{"compound": "Sn₂Ir₂La", "space_group": "I4/mmm, #139", "method": "DFT-PBEsol", "near-Fermi-level density of states (DOS, window half-width ≈ 0.2 eV) [states/eV per atom]": 0.435, "Voigt–Reuss–Hill shear modulus [GPa]": 54.42, "isotropic Young's modulus in the Voigt–Reuss–Hill (VRH) scheme [GPa]": 142.7, "C11 [GPa]": 179.5, "C12 [GPa]": 104.0, "C13 [GPa]": 92.51}
{"compound": "OsCaF₆", "space_group": "R3̄m, #166", "method": "PBEsol+SOC", "largest on-site spin moment [μB]": 1.138, "magnitude of the largest atomic orbital magnetic moment [μB]": 0.497}
{"compound": "fergusonite LuNbO4", "space_group": "C2/c", "method": "DFT-PBEsol", "unit-cell parameter a [Å]": 6.940, "unit cell dimension b [Å]": 10.78, "c [Å]": 5.019, "mass density [g/cm3]": 7.871, "average nearest-neighbour interatomic distance [Å]": 1.937, "β (conventional cell) [deg]": 131.8, "measured": "a = 6.981, b = 10.827, c = 5.041 Å (single crystal, single-crystal X-ray diffraction, on the paper's own axes)"}
{"compound": "TiHf₂Se₃Te₃", "space_group": "P3m1, #156", "method": "DFT (LDA)", "near-Fermi-level density of states (DOS, window half-width ≈ 0.2 eV) [states/eV per atom]": 0.301}
{"compound": "ordered Al₀.₅Ga₀.₅", "space_group": "R3̄m, #166", "system": "-0.5% (0001) biaxial strain", "method": "DFT (LDA)", "calculated band gap Eg [eV]": 0.00}
{"compound": "CsTaI6", "space_group": "C2/m", "method": "hybrid DFT (HSE06)", "calculated band gap Eg [eV]": 1.86}
{"compound": "2H-TaTe2", "space_group": "P63/mmc", "method": "HSE06+D3(BJ)", "calculated band gap Eg [eV]": 0.00, "measured": "TaTe2 (C2/m): band gap 0 eV (metallic, no gap)"}
{"compound": "MoWSnS₆", "space_group": "P3m1, #156", "method": "rev-vdW-DF2", "near-Fermi-level density of states (DOS, window half-width ≈ 0.2 eV) [states/eV per atom]": 0.279}
{"compound": "SnInCu", "space_group": "P4₂/mmc, #131", "method": "r2SCAN-L", "near-Fermi-level density of states (DOS, window half-width ≈ 0.4 eV) [states/eV per atom]": 0.340}
{"compound": "Pb2SeS", "space_group": "P4/mmm", "system": "+0.75% biaxial strain in the (001) plane", "method": "TPSS", "calculated band gap Eg [eV]": 0.38, "measured": "unstrained PbS0.5Se0.5 (alloy, Fm-3m): band gap 0.33 eV (300 K)"}
{"compound": "SrPO₃", "space_group": "I4/mmm, #139", "method": "DFT-PBEsol", "Voigt–Reuss–Hill shear modulus [GPa]": 57.00, "isotropic Young's modulus in the Voigt–Reuss–Hill (VRH) scheme [GPa]": 154.3, "median optical transition energy E_med [eV]": 6.908, "Voigt-Reuss-Hill Poisson ratio ν_VRH": 0.354}
{"compound": "PtZrGe₂", "space_group": "P4/nmm, #129", "method": "DFT-PBEsol", "volume per atom [Å3/atom]": 17.0}
{"compound": "SnBr2", "space_group": "P-3m1", "system": "on the lattice of GeBr2", "method": "rev-vdW-DF2", "C33 [GPa]": 52.81, "C44 [GPa]": 17.38, "Voigt-Reuss-Hill Poisson ratio ν_VRH": 0.356}
{"compound": "Ag₅Ta", "space_group": "P6̄2m, #189", "method": "DFT (r2SCAN)", "enthalpy of formation [eV atom⁻¹]": 0.30}
{"compound": "ordered Si₀.₅Ge₀.₃₇₅Sn₀.₁₂₅", "space_group": "Cmm2, #35", "method": "LAK", "remark": "doubtful", "optical extinction coefficient at a wavelength of 589 nm": 0.256}
{"compound": "Mg₄CaSr₅Ba₆", "space_group": "C2/m, #12", "system": "-1% (010) biaxial strain", "method": "DFT (r2SCAN)", "remark": "doubtful", "E_strained − E_unstrained [meV/atom]": 0.586}